Computed values

## C14H12N2S4 (space group P-1), at 2 GPa
rVV10 results
volume per atom: 10.1 Å³ per atom

## LaNb2Al4 (space group I4/mmm)
DFT (PBEsol) results
calculated density: 5.432 g cm⁻³
average distance from each atom to its closest neighbor: 2.746 Å
lattice parameter a: 7.019 Å
c: 5.369 Å
mean distance between the lanthanum site and the 20 closest atoms: 3.431 Å

## C9H3Cl2NO2S (space group C2/c)
r2SCAN+D3(BJ) results
lattice parameter a: 18.21 Å
b: 5.813 Å
c: 18.77 Å
calculated density: 1.857 g cm⁻³
average distance from each atom to its closest neighbor: 1.322 Å
cell angle beta (conventional cell): 110.5 deg
experiment: a = 18.03 Å (single crystal, 120 K, single-crystal X-ray diffraction, on the paper's own axes)

## Pt2Al3 (space group P-3m1)
r2SCAN meta-GGA results
volume per atom: 15.9 Å³ per atom

## VRh3 (space group Pm-3m), +0.8% (111) biaxial strain
r2SCAN meta-GGA results
lattice parameter a: 3.794 Å
calculated density: 10.94 g cm⁻³
average distance from each atom to its closest neighbor: 2.672 Å
minimum first-shell distance around V: 2.672 Å
d_max from V to its first coordination shell: 2.693 Å
lattice strain perpendicular to the (111) planes: -0.395 %
experiment: unstrained VRh3 (Pm-3m): a = 3.795 Å (diffraction)

## AgCo5Al6 (space group Cmmm)
DFT (PBEsol) results
remark: without LO-TO splitting
highest phonon wavenumber at q = 0 (without LO–TO splitting): 390 cm-1

## VPt4S3Se7 (space group P3m1)
rev-vdW-DF2 results
electronic DOS in a window of about ±0.4 eV centered on the Fermi energy: 0.340 states/eV per atom
spin polarization around the Fermi energy: 44.38 %
maximum atom-resolved spin moment: 1.399 Bohr magnetons

## MnCoSi2 (space group P21)
DFT (PBEsol) results
formation enthalpy: -0.62 eV atom⁻¹